DFT results

Calculations on Ti3NbN (C2/m) with r2SCAN meta-GGA yield a ⟨V_Bader⟩(Ti) of 12.2 Å^3, a ⟨V_Bader⟩(Nb) of 23.8 Å^3 and a ⟨V_Bader⟩(N) of 12.0 Å^3.

With r2SCAN meta-GGA, we obtain for KSb(PO4)2 (R-3) an electric field gradient (EFG) V_zz at potassium nuclei of 2.68 ×10²¹ V/m², an electric field gradient asymmetry η at the potassium nucleus of 0.00, a K quadrupolar coupling magnitude of 3.91 MHz, a maximum potassium nuclear quadrupole resonance (NQR) frequency of 1.95 MHz, an electric field gradient (EFG) V_zz at antimony nuclei of -1.02 ×10²¹ V/m² and an electric field gradient asymmetry η at the antimony nucleus of 0.00.

Calculations on ZnSc6Se5 (C2/m) with r2SCAN meta-GGA yield an Im ε_inter at ħω = 0.5 eV of 21, an Im ε_inter at ħω = 0.75 eV of 15, an Im ε_inter at ħω = 1 eV of 20, an Im ε_inter at ħω = 1.25 eV of 17, an Im ε_inter at ħω = 1.5 eV of 14 and an Im ε_inter at ħω = 2 eV of 9.1.

With r2SCAN meta-GGA, we obtain for Pd4Cu7Ag (P-1) a ρλ along the worst axis of 11.2 ×10⁻¹⁶ Ω m².

Calculations on ordered AuGa1.5Al0.5 (P-4m2) with r2SCAN meta-GGA yield an Im ε_inter at ħω = 3 eV of 15 and an Im ε_inter at ħω = 5 eV of 4.5.

With r2SCAN meta-GGA, we obtain for Pt5As (C2/m) a nearest-neighbour bond length d(Pt–As) of 2.47 angstrom.

When CuCrO2 (R-3m) is measured, the Curie-Weiss temperature is -211 K (for Cr). With r2SCAN+U, we obtain for delafossite CuCrO2 a Θ_CW of -42 K.

With r2SCAN meta-GGA, we obtain for Rb3Pa3UN8 (R-3m) a volume per atom of 19.9 A^3/atom.

Calculations on Ca3Hf2ZrN6 (C2/m) with r2SCAN meta-GGA yield a stiffness matrix element C44 of 121 GPa, a stiffness matrix element C55 of 120 GPa, a stiffness matrix element C66 of 151 GPa, a stiffness matrix element C15 of -3.0 GPa, a stiffness matrix element C25 of 3.1 GPa and a stiffness matrix element C35 of 0.0 GPa.

Calculations on FeClF (P42/mmc) with r2SCAN+U yield a ΔE_hull of 0.0 meV/atom and a ρ of 3.59 g/cm3.

Calculations on LiTlTeS3 (Cmcm) with r2SCAN meta-GGA yield a DOS at E_F with SOC of 0.09 per eV per atom.

Calculations on MnAu5Al2 (Pbam) with r2SCAN meta-GGA yield a formation energy of -0.28 eV/atom.